First-principles data

formula  space group  system  method  remark  result  experiment
As4Te3Se3  Cm  (100) surface  r2SCAN+rVV10  from the mean of two unlike faces  EA (semi-local DFT) 4.42 eV; semilocal IP 4.77 eV  -
rhombohedral Nd3HoO6  R-3, no. 148  -  r2SCAN  -  average volume per atom 16.6 A^3/atom  -
tetragonal BiGa2S4  P4/nnc, no. 126  (110) surface  r2SCAN  -  specific surface energy 0.33 J/m^2  -
delafossite CuAlO2  R-3m, no. 166  (01-12) surface  r2SCAN  -  molecular H2 adsorption energy (DFT, r2SCAN) -0.09 eV  -
hexagonal Zn2GaO2N  P6_3mc, no. 186  -  r2SCAN+rVV10  -  average volume per atom 11.6 A^3/atom  -
orthorhombic Bi2TiO5  Cmc2_1, no. 36  -  HSE06 with spin-orbit coupling  -  calculated E_gap 3.59 eV  -
monoclinic Tl5BiTe4  C2/m, no. 12  -  r2SCAN  -  bulk elastic modulus 23 GPa  -
hexagonal CsK4CuAs2  P6_3/mmc, no. 194  -  r2SCAN+rVV10  -  crystallographic density Dx 3.08 g/cm³; energy relative to the most stable decomposition products 5 meV atom⁻¹; cohesive energy of the solid 2.30 eV atom⁻¹  -
cubic Ru16AgSi15  Fm-3m, no. 225  -  r2SCAN  -  calculated E_gap 0.00 eV  -
CdAlSbTe  R3m  -  r2SCAN+rVV10  -  crystallographic density Dx 5.11 g/cm³; energy relative to the most stable decomposition products 15 meV atom⁻¹; cohesive energy of the solid 2.96 eV atom⁻¹  -
monoclinic Ni3PtGe4  P2_1/m, no. 11  (210) surface, non-spin-polarized  r2SCAN  -  specific surface energy 1.33 J/m^2  -
Hf3AlC2 MAX phase  -  -  r2SCAN  -  bulk elastic modulus 165 GPa  -
monoclinic Cu2ZnGeTe3S  Cm, no. 8  (111) surface  r2SCAN+rVV10  -  specific surface energy 0.57 J/m^2  -
patrónite (VS4)  -  -  r2SCAN+rVV10  -  G-modulus 11 GPa; modulus of elasticity in tension 29 GPa  -
Ca23MgSn4O32  Cmmm  (001) surface  r2SCAN  -  specific surface energy 0.79 J/m^2  -
trigonal Ba2TeBr2  P-3m1, no. 164  -  a fit to the RPA's screening (on r2SCAN's bands)  -  inverse range of the dielectric screening 1.15 Å⁻¹  -
tetragonal Am2CoAl4Ge2  I4/mmm, no. 139  -  r2SCAN  -  crystallographic density Dx 7.77 g/cm³; energy relative to the most stable decomposition products -34 meV atom⁻¹; cohesive energy of the solid 4.06 eV atom⁻¹; total DOS at the Fermi energy 0.52 per eV per atom  -
trigonal YZr2N3  P-3m1, no. 164  rich: N  r2SCAN  -  surface energy of the easiest face's energetically favored termination at the upper limit of the N chemical potential 1.45 J/m^2; Φ (lowest-energy face, lowest-energy termination, N-rich limit) 1.81 eV  -
GdTl2  Cmmm  -  r2SCAN  -  ΔEf -0.36 eV atom⁻¹  -
PbNbTe6  C2/m  -  r2SCAN+rVV10  -  net spin moment 0.00 μ_B/atom  -
rhombohedral Rb4CdCl6  R-3c, no. 167  -  r2SCAN+rVV10  -  average volume per atom 30.9 A^3/atom  volume = 31.61 Å³/atom (diffraction)
orthorhombic InS  -  -  r2SCAN+rVV10  -  crystallographic density Dx 5.15 g/cm³; cohesive energy of the solid 3.57 eV atom⁻¹  density = 5.2 g/cm³ (orthorhombic, 298 K)
Li4Zr3S8  R-3m  -  r2SCAN  -  bulk elastic modulus 48 GPa  -
monoclinic Cs3GeSe3  C2/c, no. 15  -  r2SCAN+rVV10  -  bulk elastic modulus 15 GPa  -